Calculations on Tl3AsS4 (Pnma) with DFT (PBEsol) yield an E_f of -0.3 eV atom⁻¹.
With MS2, we obtain for rocksalt strontium monotelluride a C33 of 85.1 GPa, a C44 of 15.7 GPa and a C66 of 15.7 GPa.
With vdW-DF3-opt2, we obtain for PtPr (Pnma) a lattice parameter along the a axis of 7.343 Å, a cell parameter along the b axis of 4.606 Å and a c-axis length of 5.726 Å.
Calculations on Ti4CdCu3O12 (Im-3) with PBE+D3 yield an ε_∞ of 10.7.
Calculations on tetragonal barium dioxide (structure relaxed with r2SCAN+D4) with r2SCAN meta-GGA yield an ε_∞ of 3.37.
With r²SCAN+D3, we obtain for corundum-type Nb2Mg4O9 (remark: of the electrons alone, at long wavelengths) a n of 1.95 and a double refraction of 0.0205.
Measurements on Ru4CeSb12 (Im-3) find a = 9.266 Å (X-ray diffraction). Calculations on skutterudite Ru4CeSb12 with r²SCAN+rVV10 yield a lattice parameter along the a axis of 9.291 Å.
Experimentally, Mg3Al2Si3O12 (Ia-3d) has a bulk modulus of 171 GPa (pyrope, static compression XRD). With PBE0, we obtain for Mg3Al2Si3O12 (Ia-3d) a compression modulus of 173 GPa.
Experimentally, CuP2 (P21/c) has a = 5.8, b = 4.806, c = 7.526 Å (X-ray diffraction, on the paper's own axes). Calculations on copper diphosphide (P21/c) with r²SCAN+D4 yield a lattice parameter along the a axis of 5.747 Å, a cell parameter along the b axis of 4.769 Å, a c-axis length of 7.470 Å and a unit cell parameter beta of 112.64 °.
Experiment gives SeO2 (P42/mbc) a = 8.364, c = 5.064 Å (tetragonal). Calculations on selenium(IV) oxide (P42/mbc) with LAK yield a lattice parameter along the a axis of 8.510 Å and a c-axis length of 5.129 Å.
With PBE+U, we obtain for europium(II) tungstate (I41/a) a Eu spin moment of 6.46 μB and a W spin moment of 0.34 μB.
With DFT (PBE), we obtain for Bi3O4Cl (C2/c) an E_f of -1.2 eV atom⁻¹.
Experimentally, AlO(OH) (boehmite, Cmcm) has a formation enthalpy of -990.4 kJ/mol (298.15 K). With PBE0, we obtain for aluminum oxide hydroxide (Pmn21) an E_f of -2.4 eV atom⁻¹.
With r²SCAN0, we obtain for rock-salt MnO (Fm-3m) (on the r2SCAN+U structure) a calculated minimum direct band gap of 4.83 eV.
In the lab, MnSe2 (P-3m1) shows a saturation moment per atom of 1.3 μB (monolayer, film, approximate, MBE-grown on GaSe-seeded GaAs). Calculations on pyrite-type manganese diselenide with vdW-DF2 (remark: in its own antiferromagnetic order) yield a net spin moment of 0.0 Bohr magnetons per atom.
In experiments on ICl (P21/c), the formation enthalpy is -0.174 eV/atom (298 K). With vdW-DF2, we obtain for ICl (P21/c) an E_f of -0.3 eV atom⁻¹.
In the lab, CaB6 (Pm-3m) shows a formation enthalpy of -28.6 kcal/mol (298 K). Calculations on calcium boride (Pm-3m) with PBE0 yield an E_f of -0.4 eV atom⁻¹.
In the lab, CoLaGe3 (I4mm) shows a = 4.351, c = 9.872 Å (tetragonal BaNiSn3 type, 300 K, powder X-ray diffraction). Calculations on CoLaGe3 (I4mm) with vdW-DF-cx yield a lattice parameter along the a axis of 4.313 Å and a c-axis length of 9.785 Å.
In the lab, CsCl (Pm-3m) shows a formation enthalpy of -433 kJ/mol (CsCl type, 298 K). With B3LYP, we obtain for α-caesium chloride (Pm-3m) an E_f of -2.1 eV atom⁻¹.
Calculations on InSmBa2Se5 (Cmc21) with HSEsol yield an E_f of -1.9 eV atom⁻¹.
Calculations on Ga5Ba4LiSe12 (P-421c) with vdW-DF3-opt2 yield an E_f of -1.2 eV atom⁻¹.
As measured, B4C (R-3m) has a = 5.62 Å (trigonal). With vdW-DF3-opt2, we obtain for rhombohedral tetraboron carbide (R-3m) a lattice parameter along the a axis of 5.629 Å and a c-axis length of 12.077 Å.
In experiments on GaRu (Pm-3m), a = 3.01 Å (diffraction). With revPBE, we obtain for CsCl-type GaRu a lattice parameter along the a axis of 3.042 Å.
Calculations on WB4 (P63/mmc) with r²SCAN+D4 yield a lattice parameter along the a axis of 2.942 Å and a c-axis length of 10.936 Å.
When PtHg (P4/mmm) is measured, a = 2.971, c = 3.825 Å (diffraction). With vdW-DF3-opt2, we obtain for PtHg (P4/mmm) a lattice parameter along the a axis of 2.998 Å and a c-axis length of 3.927 Å.
With HSE06 hybrid DFT, we obtain for B2 CoTi (Pm-3m) a Ti spin moment of 0.52 μB and a Co spin moment of 1.79 μB.
When Fe2Ca3Si3O12 (Ia-3d) is measured, the C44 is 85 GPa (andradite, garnet, single crystal, 298 K, 96 mol% andradite). Calculations on andradite (Fe2Ca3Si3O12) with r²SCAN+rVV10 yield a C33 of 290 GPa, a C44 of 82.7 GPa and a C66 of 82.7 GPa.
In the lab, LiI (Fm-3m) shows a bulk modulus of 17.26 GPa (298 K, isothermal). Calculations on NaCl-type lithium iodide with MS2 yield a compression modulus of 22 GPa.
With r²SCAN+rVV10, we obtain for titanium trisulphide (P21/m) a cohesive energy of 4.70 eV atom⁻¹.
As measured, AuTeI (P21/c) has an optical gap of 0.9 eV (approximate value, spectral reflectance). Calculations on AuTeI (P21/c) (on the r2SCAN+rVV10 structure) with LC-ωPBE yield a calculated minimum direct band gap of 5.29 eV.
As measured, Tm (P63/mmc) has an ordered moment of 7 μB (hexagonal, for Tm, neutron diffraction). Calculations on hcp Tm (P63/mmc) with HSE06 hybrid DFT (remark: 4f moments left out) yield a Tm spin moment of 0.37 μB.
As measured, SnSe (Pnma) has a band gap of 0.9 eV (orthorhombic). Calculations on orthorhombic tin(II) selenide (Pnma) (r2SCAN+rVV10 optimized structure) with r²SCAN0 yield a calculated electronic band gap of 1.8 eV.